Simulation summary

When tetragonal InCoHf₂ [No. 123] is calculated with WC, the magnetic moment is 0.24 μB per atom.
When In5AlN4Sb2 [P3m1] is calculated with HSE06, the atomic volume is 19.0 A^3/atom.
When orthorhombic BiIn₂Au₃Co₂ [No. 25] (at 12 GPa) is calculated with PBEsol, the magnetic moment is 0.19 μB per atom.
When rhombohedral Ga₆InN₇ [No. 146] is calculated with r2SCAN, the atomic volume is 11.9 A^3/atom.
We ran r2SCAN on tetragonal Li₂RbCsTe₂ [No. 99] and found that its electron effective mass m* is 0.27 m_0.
When AlB2-type CrB₂ is calculated with r2SCAN, the N(E) within ~0.2 eV of EF is 0.392 states/eV per atom, the Fermi velocity averaged over the Fermi surface is 3.288 10⁵ m/s, the spin polarization ratio near the Fermi energy is 68.64 % and the maximum local spin moment is 2.061 μ_B. Measurements on it find an ordered moment of 0.5 μB (hexagonal C32 (AlB2-type), single crystal, for Cr, neutron scattering).
We ran LDA on cubic IrRe₃ [No. 221] (+2% biaxial strain in the (001) plane, other dimensions held) and found that its N(E) within ~0.2 eV of EF is 0.763 states/eV per atom and its Fermi velocity averaged over the Fermi surface is 5.361 10⁵ m/s.
We ran r2SCAN on hexagonal Fe₅Si [No. 189] (+0.5% biaxial strain in the (0001) plane) and found that its magnetic moment is 2.16 μB per atom.
We ran GW (G0W0@PBEsol) on monoclinic Zn₄Pb₃S₇ [No. 8] and found that its calculated direct band gap is 2.001 eV.
We ran Tersoff (force field) on monoclinic SiO₂ [No. 9] (+4.5% shear strain between [010] and [001]) and found that its elastic strain energy is 2.567 meV atom⁻¹ and its shear stress component is 1.155 GPa.
When orthorhombic Be₃SnS₃Se [No. 25] is calculated with HSE06, the calculated direct band gap is 1.356 eV.
We ran r2SCAN on CoPtGeSi3 [R3m] and found that its K0 is 162 GPa.